First-principles data

Task: estimate the DFT-HSE06 result for WOF3 in No. 63.
Answer: calculated energy band gap 0.00 eV

Task: estimate the HSE12s result for a nanosheet of HfSn2S4Se2 in No. 12 (number of layers: 3).
Answer: calculated energy band gap 1.28 eV

Q: What does DFT-r2SCAN give for germanium phosphide (GeP) in No. 160?
A: The calculated energy band gap is 0.00 eV.
Experimentally, GeP (C2/m) has a band gap of 0.9 eV.

Q: What does vdW-DF3-opt2 give for AlSiO3 in No. 162?
A: The calculated energy band gap is 5.29 eV.

Task: estimate the HSE12 result for FePt5Zn4 in No. 123.
Answer: calculated energy band gap 0.00 eV

Q: What does DFT-HSE06 give for the (11-20) surface of SrAuBi in P63mc (9.6 Å film)?
A: The calculated energy band gap is 0.16 eV.

Task: estimate the HISS result for the (010) surface of CaTiF6 in C2/m (11.6 Å film).
Answer: calculated energy band gap 7.07 eV

Q: What does HISS give for a slab model of the (11-20) surface of BaAlSnH (around 11 Å in thickness, indices relative to the ordered structure's axes)?
A: The calculated energy band gap is 0.65 eV.

Task: estimate the mBEEF result for the (10-10) surface plane of strontium phosphide (Sr3P2) in No. 164 (8.8 Å thick film).
Answer: calculated energy band gap 0.20 eV

Q: What does DFT-HSE06 give for the LuVO3(001) surface in No. 62 (5.1 Å thick film)?
A: The calculated energy band gap is 2.48 eV.

Q: What does DFT-HSE06 give for the (100) surface of NbCoP in Pnma (6.1 Å film)?
A: The calculated energy band gap is 0.00 eV.

Task: estimate the DFT-HSE06 result for the VAu3(001) surface in No. 129 (13.3 Å thick film).
Answer: calculated energy band gap 0.00 eV

Q: What does r2SCAN+SOC give for the LaRuSi2(010) surface in No. 11 (8.2 Å thick film)?
A: The calculated energy band gap is 0.00 eV.

Q: What does DFT-PBEsol give for TaNbO4F2 in No. 44?
A: The calculated energy band gap is 2.24 eV.

Task: estimate the DFT-HSE06 result for the LaIrSbO6(11-20) surface in No. 149 (10.6 Å thick film).
Answer: calculated energy band gap 0.36 eV

Task: estimate the DFT-HSE06 result for CrNiP in No. 62 (remark: not the ground state).
Answer: calculated energy band gap 0.00 eV